Y2S2Te (space group P-3m1) was studied in DFT-r2SCAN, where its mean electron mass equals 0.61 m_e.
CP2Rb2 (space group C2/m, no. 12) was studied in DFT-r2SCAN, where its density equals 2.470 g/cm³, its mean distance to the nearest neighbour equals 2.251 Å, its lattice constant a equals 7.132 Å, its lattice constant b equals 7.016 Å, its lattice constant c equals 6.882 Å and its β of the conventional cell equals 107.0 °.
Within DFT-PBEsol, Cl2Cs2K2O (space group I4/mmm, no. 139) is found to have a volume of 32.1 Å³/atom.
Within HSE06+BSE, Mg3S3SeZn (space group R3m, no. 160) is found to have a refractive index at 589 nm with excitons of 2.323.
Within MACE-MPA-0 (machine-learned potential), FeTi3 (space group Immm, no. 71) is found to have a lowest optical phonon at the zone centre (negative if imaginary) of 128.6 cm⁻¹.
Within rVV10, AuRuSn4 (space group P4/mmm, no. 123) is found to have an energy of formation of -0.09 eV/atom.
Within HISS, cubic NZr is found to have a volume of 11.8 Å³/atom. As measured, it has a volume of 11.99 Å³/atom (diffraction).
Within DFT-HSE06, Ga4HfV2 (space group I4/mmm, no. 139) (remark: without LO-TO splitting) is found to have a top optical phonon of 314 cm-1.